DFT results

At the HSE06 level, CrVF6 in R-3 shows an electronic dielectric constant of 2.57, an optical index n of 1.60, an optical birefringence of 0.023, a reflectance R (hν < E_g) of 0.054 and an electronic polarizability volume of 7.88 Å³ per formula unit.

At the r²SCAN and r²SCAN+rVV10 level, InSeS in No. 14 shows an electronic dielectric constant of 7.30, an ε_ion of 4.78, an optical index n of 2.70, an optical birefringence of 0.140, a reflectance R (hν < E_g) of 0.211 and an electronic polarizability volume of 12.5 Å³ per formula unit.

At the HSE06 level, Sr2Ti4O9F2 in No. 12 shows an electronic dielectric constant of 4.20, an optical index n of 2.05, an optical birefringence of 0.080, a reflectance R (hν < E_g) of 0.119 and an electronic polarizability volume of 25.8 Å³ per formula unit.

At the r²SCAN and r²SCAN+rVV10 level, SrSc2Se4 in No. 63 shows an electronic dielectric constant of 7.71, an ε_ion of 13.9, an optical index n of 2.78, an optical birefringence of 0.086, a reflectance R (hν < E_g) of 0.221 and an electronic polarizability volume of 28.3 Å³ per formula unit.

At the r²SCAN level, δ′-SrSiO3 in No. 14 shows an electronic dielectric constant of 2.83, an ε_ion of 6.16, an optical index n of 1.68, an optical birefringence of 0.004, a reflectance R (hν < E_g) of 0.065 and an electronic polarizability volume of 6.18 Å³ per formula unit. In experiments on SrSiO3 (monoclinic), the refractive index is 1.599 (at 589 nm, smaller of two listed indices).

According to r²SCAN and HSE06, Ag2P2O7 in C2/m has an electronic dielectric constant of 4.56, an ε_ion of 5.32, an optical index n of 2.14, an optical birefringence of 0.800, a reflectance R (hν < E_g) of 0.131 and an electronic polarizability volume of 18.0 Å³ per formula unit.

At the r²SCAN and r²SCAN+rVV10 level, alphaII-VO(PO4) shows an electronic dielectric constant of 4.21, an ε_ion of 9.21, an optical index n of 2.05, an optical birefringence of 0.437, a reflectance R (hν < E_g) of 0.119 and an electronic polarizability volume of 9.73 Å³ per formula unit.

At the r²SCAN level, Cu2MgO4 in No. 88 shows an electronic dielectric constant of 9.08, an ε_ion of 6.46, an optical index n of 3.01, an optical birefringence of 0.705, a reflectance R (hν < E_g) of 0.252 and an electronic polarizability volume of 11.7 Å³ per formula unit.

According to r²SCAN and r²SCAN+rVV10, ZnInAsSe in No. 160 has an electronic dielectric constant of 9.00, an ε_ion of 3.36, an optical index n of 3.00, an optical birefringence of 0.092, a reflectance R (hν < E_g) of 0.250 and an electronic polarizability volume of 17.7 Å³ per formula unit.

At the r²SCAN level, Cu2Ga2TeS3 in No. 5 shows an electronic dielectric constant of 8.56, an ε_ion of 2.51, an optical index n of 2.93, an optical birefringence of 0.026, a reflectance R (hν < E_g) of 0.241 and an electronic polarizability volume of 28.1 Å³ per formula unit.

At the HSE06 level, CrSbO5 in No. 15 shows an electronic dielectric constant of 4.08, an optical index n of 2.02, an optical birefringence of 0.176, a reflectance R (hν < E_g) of 0.114 and an electronic polarizability volume of 11.7 Å³ per formula unit.

At the r²SCAN level, InAlP2 in No. 122 shows an electronic dielectric constant of 8.36, an ε_ion of 2.64, an optical index n of 2.89, an optical birefringence of 0.037, a reflectance R (hν < E_g) of 0.236 and an electronic polarizability volume of 15.6 Å³ per formula unit. Experiment gives InAlP2 (alloy, F-43m) a refractive index of 2.9251 (film, at 1735.21 nm, spectroscopic ellipsometry at 1.735 µm).